Simulation summary

[HSE06@PBE] rock-salt BaS (Fm-3m), -2% biaxial strain in the (001) plane: calculated band gap = 2.93 eV [measured: unstrained BaS (Fm-3m): band gap = 3.78 eV]
[HSE06@PBE] wurtzite ZnS (P6₃mc, No. 186): calculated band gap = 3.47 eV [measured: band gap = 3.91 eV (2H, 2 K, gap at Gamma)]
[PBEsol] rutile ZnF₂, at a pressure of 4 GPa: calculated band gap = 3.46 eV [measured: ZnF2 (P42/mnm) at ambient pressure: band gap = 7.0 eV]
[HSE06@PBE] CaGaGeH (P3m1, No. 156): calculated band gap = 0.90 eV
[PBEsol] L12 PdCu₃, with the lattice vectors of AuCu₃: calculated band gap = 0.00 eV [measured: unstrained PdCu3 (Fm-3m): band gap = 0 eV (a metal, no gap)]
[vdW-DF] BaAlSiH (P3m1, No. 156), ε_[0001] = -1.6%, uniaxial: calculated band gap = 0.75 eV
[PBE0@PBE] trigonal Mg₃Sb₂: calculated band gap = 1.16 eV [measured: band gap = 0.82 eV (α, 298 K)]
[HSE06@PBE] BeZnSeTe (R3m), +1% uniaxial strain along [0001]: calculated band gap = 2.30 eV
[PBE0@PBE] Li3Sb (Fm-3m), at 3 GPa: calculated band gap = 1.87 eV [measured: Li3Sb (β, Fm-3m) at ambient pressure: band gap = 1.25 eV]
[LDA] Nb2AlC MAX phase (P63/mmc), -4.5% biaxial strain in the (10-10) plane, other dimensions held: calculated band gap = 0.00 eV [measured: unstrained Nb2AlC (MAX phase, P63/mmc): band gap = 0 eV (a metal, no gap)]
[HSEsol] CdSe (P6₃/mmc, No. 194): calculated band gap = 0.66 eV [measured: CdSe (phase not stated): band gap = 1.74 eV (direct, approximate)]
[PBE0@PBE] cubic HgF₂: calculated band gap = 3.75 eV
[HSE06@PBE] rock-salt RbF: calculated band gap = 7.79 eV [measured: band gap = 10.3 eV]
[r2SCAN] Cu₂O (Pn-3m, No. 224): calculated band gap = 0.77 eV [measured: band gap = 2.1 eV (298 K)]
[GW (G0W0 from PBE)] TiSiC2 (R3m), +1.5% biaxial strain in the (0001) plane, other dimensions held: calculated band gap = 1.81 eV
[GFN1-xTB (tight binding)] C (R-3m, No. 166), at a pressure of 1 GPa: calculated band gap = 0.00 eV [measured: C (diamond, Fd-3m) at ambient pressure: band gap = 5.5 eV (bulk)]